Simulation summary

compound, symmetry, system, theory, volume per atom [Å³/atom], measured
AgAu2NbTe4, #111, -, r2SCAN+rVV10, 30.6, -
Hf15MoC16, #229, -, r2SCAN, 12.3, -
SrTi8NbGa26AlO5, I4mm, -, r2SCAN, 14.7, -
Ti4NbN5, C2/m, -, r2SCAN, 9.7, -
LaMoSbO6, #14, -, r2SCAN, 15.4, -
Ca3FeAlSi3O12, #206, -, r2SCAN+U, 10.7, -
Cs4ZnSe4, #11, -, r2SCAN+rVV10, 39.5, -
Ta49Ni11Si12, #89, -, r2SCAN, 15.9, -
WCoSi, #40, -, r2SCAN, 12.0, -
CsCuP2S6, I4/mcm, no spin, r2SCAN, 33.2, -
ReGe2, #139, -, r2SCAN, 14.8, -
NaCa2YTe4, #10, -, r2SCAN+rVV10, 31.2, -
CsRbSc4Hf4N10, #10, -, r2SCAN, 13.4, -
lithium gallium ditelluride, #33, -, r2SCAN+rVV10, 29.6, -
K8OsTa7O23N, P4mm, -, r2SCAN, 12.7, -
lithium tellurate, #14, -, r2SCAN+rVV10, 10.3, Li2TeO4 (P4122): volume 10.82 Å³/atom (diffraction)
KGa3O5, #33, -, r2SCAN, 14.3, -
KNi16Be12HgSe4, #123, -, r2SCAN, 12.2, -
ScAl3F12, #167, -, r2SCAN, 11.8, -
NaSr2IrO6, #14, -, r2SCAN, 13.4, -
W3P, #129, -, r2SCAN, 15.0, -
Li8Ba3Sr3Si4N12, #3, -, r2SCAN+rVV10, 12.6, -
Cu5InSi2Se8, #1, -, r2SCANh, 21.7, -
SrMo2O7, P-1, -, r2SCAN, 14.1, -
Zr4Be2Al2C7, #164, -, r2SCAN, 11.8, -
Ta17S2, #139, -, r2SCAN+rVV10, 17.6, -
wurtzite copper monochloride, -, -, r2SCAN+rVV10, 18.8, volume 21.25 Å³/atom (diffraction)
SnGe4Si3, #215, -, r2SCAN+rVV10, 22.8, -
Ag3Si5As6, #217, -, r2SCAN+rVV10, 20.5, -
MgNi2O4, #51, -, r2SCAN+U, 10.0, -
Ca3BiI3, #214, -, r2SCAN+rVV10, 36.9, -
Bi4Ga5Rh3O18, #3, -, r2SCAN, 13.3, -